Simulation summary

## calcium carbonate (CaCO3) (Ama2, orthorhombic), (001) in-plane biaxial strain of -1%
PET-OMat-S (machine-learned potential) results
volume: 12.7 Å³ per atom
expt.: unstrained CaCO3 (Ama2): volume = 12.51 Å³/atom (293 K, diffraction)

## Cd2HgTe3 (F222)
MACE-MPA-0 (machine-learned potential) results
volume: 36.9 Å³ per atom

## η-Fe5Si3
PET-OMat-S (machine-learned potential) results
volume: 11.3 Å³ per atom
expt.: volume = 11.58 Å³/atom (diffraction)

## niobium monoarsenide (NbAs) (P6_3/mmc, hexagonal)
GGA-PBEsol results
volume: 17.3 Å³ per atom
expt.: NbAs (I41md): volume = 17.39 Å³/atom (diffraction)

## SmPdGa3 intermetallic (I-4m2, tetragonal)
MACE-MPA-0 (machine-learned potential) results
volume: 18.9 Å³ per atom

## Ba2SrZr3O9 (P-3m1)
MACE-MPA-0 (machine-learned potential) results
volume: 15.2 Å³ per atom

## Zr3Mo3C4Si2 (P-3m1, trigonal)
GGA-PBE results
volume: 13.4 Å³ per atom

## magnesium yttrium vanadium oxide Mg2YVO6 (Cc, monoclinic)
GGA-PBE results
volume: 12.7 Å³ per atom

## α-caesium lead triiodide
CHGNet 0.3.0 (machine-learned potential) results
volume: 52.7 Å³ per atom
expt.: CsPbI3 (Pnma): volume = 44.51 Å³/atom (295 K, diffraction)

## AlCoPtNi intermetallic (Pmmm, orthorhombic), uniaxial strain ε = -2% along [001]
EAM (force field) results
volume: 13.0 Å³ per atom

## HfO2 (Pca21), +0.75% biaxial strain in the (001) plane
DFT-LDA results
volume: 10.8 Å³ per atom
expt.: unstrained HfO2 (P21/c): volume = 11.53 Å³/atom (diffraction)

## magnesium manganese zinc oxide Mg6MnZnO8 (P4/mmm, tetragonal)
PBE+U results
volume: 9.9 Å³ per atom

## strontium zirconium nitride SrZrN2 (P4/nmm, tetragonal), at a pressure of 20 GPa
GGA-PBEsol results
volume: 14.6 Å³ per atom

## TbSc2NiC4 (C2/m)
GGA-PBE results
volume: 12.1 Å³ per atom

## gallium aluminum arsenide Ga2AlAs3 (P3m1, trigonal), (0001) in-plane biaxial strain of +2.4%
r2SCAN meta-GGA results
volume: 23.7 Å³ per atom

## Ag3SBr (R3)
DFT-LDA results
volume: 20.2 Å³ per atom